{"formula": "Nb3In", "sg": "Pm-3n", "case": "neutral Nb vacancy", "xc": "DFT (r2SCAN)", "vacancy-induced change in total magnetic moment [μB]": 0.00}
{"formula": "lanthanum tantalum molybdenum carbide LaTa6Mo2C8", "sg": "No. 2", "xc": "DFT (r2SCAN)", "formation energy from the elements [eV per atom]": -0.29}
{"formula": "BiMg4Se2I", "sg": "No. 82", "xc": "DFT (r2SCAN)", "magnetic moment [μB/atom]": 0.00}
{"formula": "ordered Ga0.5Al0.5Te", "sg": "No. 8", "xc": "r2SCAN+rVV10", "calculated energy gap [eV]": 1.64}
{"formula": "potassium mercury telluride K2HgTe", "sg": "No. 123", "xc": "G0W0@r2SCAN (with r2SCAN's spin-orbit coupling added)", "calculated lowest direct energy gap at the G0W0 level including spin–orbit interaction [eV]": 2.19, "calculated G₀W₀+SOC gap difference E_g(direct) − E_g(fundamental) [eV]": 0.11}
{"formula": "K2NaSrCaY3Mn4O16", "sg": "No. 11", "xc": "DFT (r2SCAN)", "remark": "the magnetic order is undecided", "magnetic moment [μB/atom]": 0.21}
{"formula": "cadmium zinc beryllium sulfide CdZnBe3S5", "sg": "No. 1", "xc": "hybrid DFT (HSE06)", "calculated energy gap [eV]": 4.19}
{"formula": "intermetallic Hf2Ni", "sg": "No. 140", "case": "(001)-oriented surface, ISPIN = 1", "xc": "DFT (r2SCAN)", "γ_surf [J/m^2]": 2.18}
{"formula": "lead titanium iodide PbTiI6", "sg": "No. 164", "xc": "r2SCAN+rVV10", "bulk modulus B [GPa]": 8}
{"formula": "Al2GeSe", "sg": "No. 33", "case": "(110)-oriented surface", "xc": "DFT (r2SCAN)", "γ_surf [J/m^2]": 0.62}
{"formula": "manganese titanium oxide MnTi7O16", "sg": "No. 11", "xc": "DFT (r2SCAN)", "bulk modulus B [GPa]": 196}
{"formula": "intermetallic HfMn", "sg": "No. 221", "xc": "DFT (r2SCAN)", "site magnetic moment (max.) [μB]": 3.29, "net magnetization [T]": 0.78, "absolute DOS spin polarization at E_F [%]": 59, "energetic preference for ferromagnetism over the lowest-lying alternative ordering [meV per magnetic atom]": 4}
{"formula": "cesium magnesium bismuth telluride CsMg2BiTe", "sg": "No. 62", "xc": "HSE06+D3", "calculated energy gap [eV]": 1.41}
{"formula": "molybdenum iron germanide MoFe4Ge4", "sg": "No. 87", "xc": "DFT (r2SCAN)", "D_calc [g/cm3]": 7.54, "E_hull (compound itself excluded from the hull) [meV/atom]": 184, "cohesive energy of the solid [eV per atom]": 4.33, "N(E_F) [per eV per atom]": 0.41}
{"formula": "Li12CuZn16Sb4S32", "sg": "No. 3", "case": "ISPIN = 1", "xc": "DFT (r2SCAN)", "calculated energy gap [eV]": 0.00}
{"formula": "Fe2O(NO3)4", "sg": "No. 15", "xc": "r2SCAN+U+rVV10", "site magnetic moment (max.) [μB]": 3.71, "net magnetization [T]": 0.00, "energetic preference for ferromagnetism over the lowest-lying alternative ordering [meV per magnetic atom]": -155}
{"formula": "thorium hafnium oxide ThHfO4", "sg": "No. 15", "xc": "DFT (r2SCAN)", "D_calc [g/cm3]": 9.69, "E_hull (compound itself excluded from the hull) [meV/atom]": 55, "cohesive energy of the solid [eV per atom]": 7.89}
{"formula": "intermetallic RhIr2", "sg": "No. 71", "xc": "DFT (r2SCAN)", "modulus of rigidity (G) [GPa]": 215, "Young's modulus [GPa]": 535}
{"formula": "Al7As3P2S3", "sg": "Pmc21", "xc": "r2SCAN+rVV10", "calculated energy gap [eV]": 2.46}
{"formula": "Rb4SrO2(O2)", "sg": "Cccm", "xc": "the study of doping limits (r2SCAN, against HSE06's band edges)", "n-type doping limit (E_CBM − E_F) [eV]": 1.64}
{"formula": "molybdenum zinc nitride Mo3Zn2N", "sg": "No. 213", "xc": "DFT (r2SCAN)", "modulus of rigidity (G) [GPa]": 112, "Young's modulus [GPa]": 292}
{"formula": "zinc indium aluminum oxide ZnInAlO4", "sg": "No. 63", "xc": "DFT (r2SCAN)", "formation energy from the elements [eV per atom]": -2.25}
{"formula": "In8Al8SbAs15", "sg": "No. 17", "xc": "hybrid DFT (HSE06)", "calculated energy gap [eV]": 1.33}
{"formula": "calcium bismuth scandium oxide Ca2BiScO6", "sg": "No. 14", "xc": "DFT (PBEsol)", "bulk modulus B [GPa]": 141}
{"formula": "calcium samarium hafnium nitride CaSmHf3N5", "sg": "No. 160", "xc": "DFT (r2SCAN)", "volume per atom [Å³/atom]": 12.9}
{"formula": "IrSb", "sg": "P63/mmc", "xc": "DFT (r2SCAN)", "formation energy from the elements [eV per atom]": -0.23}
{"formula": "Ca3GeSe3S", "sg": "I-4", "xc": "r2SCAN+rVV10", "formation energy from the elements [eV per atom]": -1.82}
{"formula": "silver bismuth copper oxide Ag2BiCu4O8", "sg": "No. 13", "xc": "DFT (r2SCAN)", "bulk modulus B [GPa]": 83}
{"formula": "roquesite (CuInS2)", "xc": "hybrid DFT (HSE06)", "calculated minimum direct band gap [eV]": 1.20, "calculated E_g^SOC [eV]": 1.19, "experiment": "band gap 1.55 eV (chalcopyrite, single crystal, optical absorption), band gap 1.5 eV (optical absorption and thermoreflectance)"}
{"formula": "Na2Sr5Ca4Sn3O4", "sg": "No. 65", "xc": "r2SCAN+rVV10", "modulus of rigidity (G) [GPa]": 40, "Young's modulus [GPa]": 94}
{"formula": "cesium gallium arsenide CsGaAs4", "sg": "No. 62", "xc": "hybrid DFT (HSE06)", "calculated energy gap [eV]": 0.84}
{"formula": "indium selenide In25Se24", "sg": "No. 162", "xc": "r2SCAN+rVV10, harmonic", "lowest zone-centre optical mode frequency calculated with r2SCAN (negative if imaginary) [cm^-1]": 17, "r2SCAN maximum zone-center phonon frequency without the nonanalytic correction [cm^-1]": 234, "min. cell-doubling phonon freq. (r2SCAN, imaginary as negative) [cm^-1]": 10, "frequency of the leading phonon instability in r²SCAN (negative, 0 if no mode is unstable) [cm^-1]": 0, "phonon cutoff frequency from r2SCAN [cm^-1]": 237, "⟨ω_ph⟩ (r2SCAN) [cm^-1]": 124}